Calculated properties

| Crystal | Symmetry | Case | Functional | Remark | Result | measured |
|---|---|---|---|---|---|---|
| trigonal indium aluminum nitride (In2AlN3) | No. 164 | at 4 GPa | r²SCAN | - | calculated lowest direct band-gap energy E_dir 1.824 eV | - |
| MnFePdNi5 | Amm2 | -3.6% uniaxial strain along [010], other dimensions held | GGA-PBE | - | mean nearest-neighbor separation 2.464 angstrom; shortest Fe–X distance (X in the first shell) 2.433 angstrom; longest center-to-vertex distance in the Fe coordination polyhedron 2.610 angstrom | - |
| LiNbO3-type ZnTiO3 | R3c | +1.5% uniaxial strain along [1-100] | PBEsol0 | - | calculated lowest direct band-gap energy E_dir 5.257 eV | unstrained ZnTiO3 (R-3): band gap 3.1 eV |
| L12 Ni3Fe | No. 221 | - | GGA-PBE | - | net magnetization 1.20 Bohr magnetons per atom | saturation moment per atom 1.183 μB (magnetic induction) |
| monoclinic Pd1 S2 Sn1 Te2 | No. 10 | - | WC | - | electronic density of states near the Fermi level (within about 0.2 eV) 0.231 states/eV per atom | - |
| tetragonal Al5 As2 P3 | No. 119 | - | GGA-PBE | - | directionally averaged hole effective mass (harmonic mean) 0.324 mₑ; Hill shear modulus 44.07 GPa; Hill-averaged Young's modulus 110.9 GPa; C11 144.0 GPa; C12 29.64 GPa | - |
| orthorhombic beryllium zinc chloride (Be2ZnCl6) | No. 21 | - | r²SCAN | - | volume per atom 28.0 Å^3/atom | - |
| trigonal In2 N1 P1 | No. 156 | - | GGA-PBE | - | bulk elastic modulus 76 GPa | - |
| orthorhombic magnesium zinc oxide (Mg3ZnO4) | No. 65 | +1.2% biaxial strain in the (001) plane | GGA-PBE | - | calculated E_gap 3.02 eV | - |
| monoclinic zirconium niobium tin telluride (Zr2NbSnTe8) | No. 10 | - | WC | - | heat of formation -0.56 eV per atom | - |
| wurtzite InP | P63mc | at 0.5 GPa | GW (G0W0 from PBE) | - | calculated lowest direct band-gap energy E_dir 1.119 eV | InP (P63mc): band gap 1.42 eV (nanostructure, 300 K, photoluminescence) |
| Ge1 Sb2 Se1 Te3 | - | 2D slab, +3.6% uniaxial strain in its plane, at right angles to a shortest lattice vector | PBE0@PBE | doubtful | electron affinity (EA) 4.97 eV | - |
| trigonal Be1 Cd1 S1 Se1 | No. 156 | - | GGA-PBEsol | - | volume per atom 20.5 Å^3/atom | - |
| NbSe2 | - | sheet | GGA-PBEsol | - | mean nearest-neighbor separation 2.588 angstrom; out-of-plane distance between the outermost atoms 3.344 angstrom; lattice constant a 3.421 angstrom; average distance from the Nb site to its 6 nearest neighbors 2.588 angstrom | - |
| CdZnTe2 | P3m1 | +2% biaxial strain in the (0001) plane, other dimensions held | GGA-PBE | - | CBM effective mass 0.06 mₑ | - |
| orthorhombic Ge4 Si3 Sn1 | No. 38 | -3% biaxial strain in the (001) plane | GFN1-xTB (tight binding) | - | lowest zone-centre optic mode frequency (negative when imaginary) 27.30 cm^-1 | - |
| orthorhombic titanium iridium niobium oxide (TiIr2NbO8) | No. 65 | at 8 GPa | r²SCAN | - | electronic density of states near the Fermi level (within about 0.4 eV) 0.266 states/eV per atom | - |
| trigonal cadmium magnesium telluride (CdMgTe2) | No. 156 | - | rSCAN | doubtful: it includes the strain energy of another functional's geometry | heat of formation -0.80 eV per atom | - |
| tetragonal zinc arsenide (Zn3As2) | No. 137 | - | SevenNet-0 (machine-learned potential) | - | volume per atom 21.2 Å^3/atom | volume 20.33 Å³/atom (diffraction) |
| orthorhombic gallium aluminum sulfide (GaAlS3) | No. 74 | - | GGA-PBE | doubtful: it includes the strain energy of another functional's geometry | heat of formation -0.63 eV per atom | - |
| trigonal C1 Nb1 Si1 Sn1 | No. 156 | - | rev-vdW-DF2 | doubtful: it includes the strain energy of another functional's geometry | heat of formation 0.50 eV per atom | - |
| orthorhombic Ge1 O2 Sn1 | No. 74 | - | SCAN | doubtful: it includes the strain energy of another functional's geometry | heat of formation -1.25 eV per atom | - |
| trigonal calcium magnesium antimonide (CaMg2Sb2) | No. 164 | +1.2% uniaxial strain along [1-100] | GGA-PBE | - | avg. transverse strain εT -0.302 % | - |
| Lu8Te | P-62m | - | GGA-PBE | - | electronic density of states near the Fermi level (within about 0.2 eV) 1.007 states/eV per atom | - |
| cubic Mo1 S1 Te1 | No. 216 | - | GGA-PBE | - | ρ_calc 6.177 g/cm³; mean nearest-neighbor separation 2.532 angstrom; lattice constant a 10.32 angstrom; average distance from the Mo site to its 3 nearest neighbors 2.366 angstrom | - |
| trigonal C1 K2 S1 Sn2 | No. 156 | +4.5% shear strain between [1-100] and [0001] | PET-MAD-S 1.6 (machine-learned potential) | - | strain energy 1.633 meV/atom; τ 0.346 GPa | - |
| β-GaSe | No. 194 | - | HSE06 | - | calculated E_gap 1.71 eV | band gap 2.0 eV |
| trigonal tantalum molybdenum nitride (TaMoN2) | No. 156 | - | PET-OMAD-S (machine-learned potential) | - | Hill shear modulus 207.5 GPa; Hill-averaged Young's modulus 515.1 GPa; C11 556.7 GPa; C12 203.6 GPa; C13 192.1 GPa; C33 711.6 GPa | - |
| monoclinic Al2 As1 N1 | No. 8 | on the lattice of Ga2NAs | r²SCAN | - | mean nearest-neighbor separation 2.102 angstrom | - |
| hexagonal B1 Fe1 N2 | No. 187 | - | rVV10 | - | heat of formation 0.02 eV per atom | - |
| orthorhombic Bi1 I1 O2 Sr1 | No. 63 | - | HSE06 | - | calculated lowest direct band-gap energy E_dir 4.317 eV | - |
| orthorhombic zirconium tantalum cobalt silicide (Zr2TaCo2Si3) | No. 36 | -0.8% biaxial strain in the (001) plane | PW91 | - | calculated E_gap 0.00 eV | - |